Na2TaNbO6 in R3, -1.5% biaxial strain in the (0001) plane by r2SCAN meta-GGA → average volume per atom 11.7 Å³ per atom
VTiTa2C4 in C2/m, no. 12 by DFT (PBEsol) → average volume per atom 10.2 Å³ per atom
Ga4PAs3 in Amm2, no. 38 by HSE06@PBE → computed Eg^dir 1.196 eV [measured: Ga4PAs3 (alloy, F-43m): band gap 1.72 eV (film, photoluminescence)]
GeSi2 in P-3m1, no. 164, (0001)-plane biaxial strain: +3.6%, cell clamped out of plane by Tersoff (force field) → energy relative to the unstrained structure 35.20 meV atom⁻¹, ⟨σ∥⟩ (tension positive) 6.950 GPa